Formula, Space group, Case, Functional, Net moment [μB/atom], observed
MoCo₂As₁₂, C2/c, -, GGA-PBE, 0.00, -
Li₂FeO₃, Cmc2₁, "biaxial ε∥ = -2%, (100) plane", LDA+U, 0.00, -
NiFI, -, 2D sheet, HSE, 0.67, -
Li₂MgMn₃O₈, R3̄m, under uniaxial strain of +1.2% in the [0001] direction, r²SCAN, 0.64, "Li2MgMn3O8 (P4332): net moment 0.643 μB/atom (roughly, at 1.8 K, by magnetisation measurements, on a polycrystal)"